formula; symmetry; functional; atomic volume [Å^3/atom]; expt.
KDyO2; R-3m, #166; DFT-HSE06; 16.1; -
Al2V4O13; C2/m, #12; DFT-HSE06; 11.5; -
RaCd18Zn17Se36; P-4m2, #115; HSEsol; 25.6; -
K2(NO2)(NO3); P21/m, #11; DFT-r2SCAN; 16.8; -
low-temperature 4H-SrMnO3; -; r²SCAN+U; 11.7; SrMnO3 (P63/mmc): volume = 11.64 Å³/atom (diffraction)
Pd4Te; P-421c, #114; DFT (LDA); 16.2; -
In4HfRu(BO3)6; P-1, #2; DFT-r2SCAN; 10.3; -
Ca2Os3Rh; P63/mmc, #194; DFT-r2SCAN; 17.7; -
CsTa8Te12; P-1, #2; r²SCAN+rVV10; 29.9; -
MgIn4ON4; Pmc21; r²SCAN+rVV10; 14.8; -
Rb5CuO3; Immm, #71; r²SCAN+rVV10; 24.1; -
TlCO3; Cmcm, #63; DFT-r2SCAN; 14.4; -
Al2S3; P-3m1, #164; vdW-DF3-opt2; 19.8; -
Mn2Pt6B; Fm-3m, #225; DFT-r2SCAN; 14.6; -
Zn2Al2Se5; P21, #4; DFT-r2SCAN; 24.1; -
Mg3Si4O10(O2); Cc; r²SCAN+rVV10; 12.0; -
Ba2(SO4)2·H2O; P1, #1; DFT-r2SCAN; 15.3; -
HfVO4; Cmmm, #65; DFT-r2SCAN; 11.2; -
Cu3PO4; Pmn21; r²SCAN+U+rVV10; 10.9; -
Rb4Li8Bi3; P-3m1; r²SCAN+rVV10; 35.3; -
Li3Sr5Ag2Te5F5; P2/c, #13; DFT-HSE06; 22.4; -
Zn4PS2Br; I-42m, #121; DFT-r2SCAN; 21.2; -
Au2InGaAlSn; P-4m2, #115; DFT-r2SCAN; 21.3; -
Ba3Y2O5Cl2; I4/mmm, #139; DFT-r2SCAN; 20.3; -